r²SCAN gives GaAl2As2Sb (space group I-4m2, No. 119) an atomic volume of 25 Å³ per atom.
HISS gives ordered In0.5Ga0.5Sb0.5As0.5 (space group P4/nmm, No. 129) a computed band-gap energy of 0.0 eV.
r2SCAN+SOC predicts that BaSrPdZn (space group R3m, No. 160) has a formation energy per atom of -0.5 eV per atom.
LDA gives BaSrMg4 (space group F-43m) an atomic volume of 30 Å³ per atom.
HSE06 gives Ti2TaBi (space group P4/mmm) an elastic stiffness constant C13 of 82.95 GPa, an elastic stiffness constant C33 of 258.7 GPa, an elastic stiffness constant C44 of 76.66 GPa, a Poisson's ratio (Voigt–Reuss–Hill average) of 0.270, a longitudinal sound velocity vl (polycrystalline) of 4.705 km/s and a vt (polycrystal) of 2.640 km/s.
Experiment gives HgS (F-43m) a highest zone-centre phonon of 177 cm⁻¹ (film, optical spectra). PBEsol+D3 predicts that metacinnabar (mercury(II) sulfide) (-0.5% uniaxial deformation along [001]) (remark: doubtful: the differences between the cells may be largely numerical noise or rounding; without LO-TO splitting) has a maximum zone-center phonon frequency (no LO-TO splitting) of 216 cm^-1.
Experimentally, ScAlO3 (perovskite, Pnma) has a longitudinal speed of sound of 10.08 km/s (isotropic aggregate value) and a transverse speed of sound of 5.72 km/s (isotropic aggregate). MACE-MPA-0 (machine-learned potential) gives scandium orthoaluminate (ScAlO3) (space group R3c, No. 161) an elastic stiffness constant C44 of 101.5 GPa, a max. Γ phonon freq. (computed cell) of 693.8 cm^-1, a Poisson's ratio (Voigt–Reuss–Hill average) of 0.260, a longitudinal sound velocity vl (polycrystalline) of 8.927 km/s, a vt (polycrystal) of 5.085 km/s and a Debye temperature from elastic constants of 780.6 K.
HSE06 gives MgCa2S3 (space group Immm, No. 71) a computed band-gap energy of 3.6 eV.
LDA gives ordered Mg0.5Hg0.25Zn0.25Se (space group R3m, No. 160) an atomic volume of 25 Å³ per atom.
LDA predicts that La3Te2S (space group P-3m1, No. 164) has a formation energy per atom of -1.8 eV per atom.
LDA+SOC predicts that TaAl2 (space group P6/mmm) has a computed band-gap energy of 0.0 eV.
r²SCAN predicts that potassium hexafluorotantalate(V) (KTaF6) (space group Fm-3m, No. 225) (in the unit cell of TlTaF6) has an average nearest-neighbor distance ⟨dNN⟩ of 2.023 angstrom.
PET-MAD-S 1.6 (machine-learned potential) predicts that ordered Cd0.4Zn0.6S0.8Se0.2 (space group I-4m2, No. 119) has a formation energy per atom of -0.9 eV per atom.
PBEsol predicts that Mo6RuAg (space group Pm-3) has a minimum optical phonon frequency ω_min at the Γ point (imaginary modes negative) of 92.50 cm^-1.
r²SCAN gives Mn2FeAl (space group F-43m, No. 216) (remark: doubtful: the result may have an error that comes from the set-up or the analysis) a minimum optical phonon frequency ω_min at the Γ point (imaginary modes negative) of 30.00 cm^-1.
MACE-MPA-0 (machine-learned potential) gives Ga4PN3 (space group Pm-3m) an atomic volume of 12 Å³ per atom.
r²SCAN predicts that CaMnF6 (space group R-3, No. 148) (-4.5% uniaxial deformation along [0001]) (remark: doubtful: two programs disagree under PBEsol) has an atomic volume of 14 Å³ per atom.
r²SCAN gives KCa2InCl6 (space group R3) a static relative permittivity of 12.
rev-vdW-DF2 predicts that PdSiS3 (space group C2/m) (remark: doubtful: it includes the strain energy of another functional's geometry) has a formation energy per atom of -0.6 eV per atom.
r²SCAN predicts that Sr2NbO4 (space group I4/mmm) (at 5 GPa) has a volume change of -3.239 %.
r²SCAN gives Hf4CuGa (space group I422, No. 97) a formation energy per atom of -0.3 eV per atom.
r²SCAN predicts that Ti2IrNi3 (space group R-3m, No. 166) has an electronic DOS in a window of about ±0.2 eV centered on the Fermi energy of 1.112 states/eV per atom, a (ρλ)_avg over directions of 11.82 10⁻¹⁶ Ω m², an in-plane ρ0 × λ (⊥ c) of 12.67 10⁻¹⁶ Ω m² and a ρ × λ parallel to the c axis of 10.41 10⁻¹⁶ Ω m².
PBEsol+DMFT gives V2Ru3 (space group I4/mmm) a largest long-lived d-shell local moment in the paramagnetic state of 0.143 μ_B, a largest instantaneous d-shell magnetic moment of 1.774 μ_B and a m*/m_band of 1.223.
HSEsol gives MgCdPt2In2 (space group P-4m2) (-2% biaxial strain in the (001) plane) an electronic DOS in a window of about ±0.2 eV centered on the Fermi energy of 0.414 states/eV per atom and an average in-plane stress (σxx + σyy)/2 (tensile > 0) of -0.714 GPa.
In experiments on NbO2 (I41/a), the volume is 11.72 Å³/atom (diffraction). vdW-DF-cx gives niobium(IV) oxide (NbO2) (space group R3m, No. 160) an atomic volume of 13 Å³ per atom.
rVV10 gives Mo2TiS3Se3 (space group R3, No. 146) (in the unit cell of Zr2TiS3Se3) a net spin moment of 0.4 Bohr magnetons per atom.
HISS predicts that ZrTiN (space group Cmmm, No. 65) has a compression modulus of 215 GPa.
PBEsol gives KZn2AlS4 (space group I-42m, No. 121) an atomic volume of 22 Å³ per atom.
LDA predicts that Ca2SiTe4 (space group I-42m, No. 121) has a CBM effective mass of 0.58 m0.
HSE06 gives Ag2B (space group Pnnm, No. 58) (remark: doubtful: it relaxed to a cell whose proportions differ from the given one's by over 8%) a formation energy per atom of 0.9 eV per atom.
r²SCAN predicts that Sr4MgZnAl2In4 (space group P1) has a formation energy per atom of -0.4 eV per atom.
M06-2X gives Ga7PSb6 (space group I-4m2) (on the lattice of Al7PSb6) (remark: doubtful) a computed band-gap energy of 2.9 eV.